Calculated properties

crystal; symmetry; case; method; remark; result; experimental value
LiNbCl₆; R3̄; under uniaxial strain of -2.4% in the [0001] direction; vdW-DF; -; electron effective mass 1.85 electron masses; -
SiC₃; Imm2; under uniaxial strain of +3% in the [100] direction; GFN1-xTB (tight binding); -; "hole mass (harmonic mean over directions) 1.052 m_e; energy relative to the unstrained cell 11.42 meV/atom; uniaxial stress, positive in tension 14.29 GPa"; -
ScLuGa₂O₆; P3̄m1; with the lattice vectors of ScLuAl₂O₆; GGA-PBE; -; electron effective mass 0.37 electron masses; -
FeCr2S2Se2; C2/m; +1.6% biaxial strain in the (001) plane, other dimensions held; GGA-PBE; -; magnetic moment 0.29 μB per atom; -
LiCaAlF₆; P3̄1c; biaxial ε∥ = -0.75%, (0001) plane; GGA-PBEsol; -; volume 11.5 Å³ per atom; unstrained LiCaAlF6 (P-31c): volume 11.63 Å³/atom (diffraction)
ordered Hf₀.₂₅Zr₀.₂₅Ti₀.₅Se₂; Pm; -; MACE-MPA-0 (machine-learned potential); -; lowest optical phonon at the zone centre (negative if imaginary) 56.19 cm⁻¹; -
ordered In₀.₇₅Al₀.₂₅P₀.₅Sb₀.₅; R3m; -; GGA-PBEsol; -; lowest optical phonon at the zone centre (negative if imaginary) 27.14 cm⁻¹; -
Ta₂NbWSe₈; P1̄; -; GGA-PBE; -; density of states within about 0.4 eV of the Fermi level 0.622 states/eV per atom; -
cubic TaC; -; -; GGA-PBE; -; "density of states at the Fermi level 0.317 states/eV per atom; mean Fermi velocity 9.914 10⁵ m/s"; -
ordered Sn₀.₅Si₀.₅O₂; P2; biaxial ε∥ = -2.4%, (100) plane; GGA-PBEsol; -; "lattice constant a 5.828 Å; lattice constant b 5.144 Å; lattice constant c 8.197 Å; density 4.307 g/cm³; mean distance to the nearest neighbour 1.721 Å; shortest distance from Si to its first shell of neighbours 1.626 Å"; -
Ti₂HfMoSi₄; Pmm2; at p = 2 GPa; GGA-PBE; doubtful; "lattice constant b 7.510 Å; lattice constant c 4.538 Å; shortest distance from Si to its first shell of neighbours 2.555 Å; longest distance from Si to its first shell of neighbours 3.107 Å"; -
SnGeSi₄O₁₂; C2; under biaxial strain of -2.4% in the (001) plane, other dimensions fixed; GGA-PBEsol; -; calculated band gap 3.70 eV; -
RhCo₂Ni; Pmm2; -; PET-OMat-S (machine-learned potential); -; formation energy 0.02 eV per atom; -
ordered Mg₀.₅Zn₀.₅O; P3m1; under biaxial strain of +3% in the (0001) plane, other dimensions fixed; GGA-PBE; -; "energy relative to the unstrained cell 18.33 meV/atom; mean in-plane stress, positive in tension 7.672 GPa"; -
TaNbN2; P-6m2; -; r²SCAN; doubtful: it includes the strain energy of another functional's geometry; formation energy -1.37 eV per atom; -
KCoF3; P4/mmm; -; LDA; -; "density of states within about 0.4 eV of the Fermi level 0.708 states/eV per atom; largest spin moment on one atom 2.497 μB"; ordered moment 3.33 μB (powder, for Co, neutron diffraction)